How well do first-principles methods describe chalcopyrite CdGeAs2?

### Band gap
| source | value | notes |
|---|---|---|
| lab | 0.53 eV | - |
| lab | 0.57 eV | - |
| PBE0 | 1.00 eV | calculated |
| HISS, on the r2SCAN+rVV10 structure | 0.85 eV | calculated |
| vdW-DF2 | 0.00 eV | calculated |
| revM11 | 4.01 eV | calculated |
| WC | 0.00 eV | calculated |
| RPBE | 0.00 eV | calculated |
| DFT (LDA) | 0.00 eV | calculated |
| HISS+SOC | 0.69 eV | calculated |
| DFT-HSE06 | 0.46 eV | calculated |
| DFT-r2SCAN | 0.10 eV | calculated |
| r2SCAN+D4 | 0.17 eV | calculated |
| PBE+D3 | 0.00 eV | calculated |
| r2SCAN+rVV10 | 0.16 eV | calculated |
| DFT-PBEsol | 0.00 eV | calculated |

### Lattice thermal conductivity at 300 K
| source | value | notes |
|---|---|---|
| lab | 4 W/(m K) | thermal conductivity, polycrystal, 300 K |
| lab | 4.18 W/(m K) | thermal conductivity, alternative value 6.69 |
| lab | 8.32 W/(m K) | thermal conductivity, 300 K |
| Boltzmann equation in r2SCAN | 7.26 W/(m K) | calculated |
| Boltzmann equation in r2SCAN+rVV10 | 7.02 W/(m K) | calculated |
| DFT-r2SCAN | 7.48 W/(m K) | calculated |
| r2SCAN+rVV10 | 6.7 W/(m K) | calculated |
| PET-OMAD-S (machine-learned potential) | 6.081 W/(m K) | calculated |
| DFT-PBEsol | 6.473 W/(m K) | calculated |

### C66
| source | value | notes |
|---|---|---|
| lab | 40.8 GPa | tetragonal, single crystal, 298 K |
| lab | 42.3 GPa | single crystal |
| SCAN | 40.2 GPa | calculated |
| DFT-r2SCAN | 39.7 GPa | calculated |
| AM05 | 38.4 GPa | calculated |
| DFT-PBE | 34.7 GPa | calculated |
| rVV10 | 32.1 GPa | calculated |
| DFT (LDA) | 41.2 GPa | calculated |
| r2SCAN+rVV10 | 39.9 GPa | calculated |
| DFT-PBEsol | 37.9 GPa | calculated |
| r2SCAN0 | 44.5 GPa | calculated |
| LAK | 35.7 GPa | calculated |
| PBE0 | 41.8 GPa | calculated |
| rev-vdW-DF2 | 35.3 GPa | calculated |
| vdW-DF3-opt2 | 35.7 GPa | calculated |
| DFT-HSE06 | 40.9 GPa | calculated |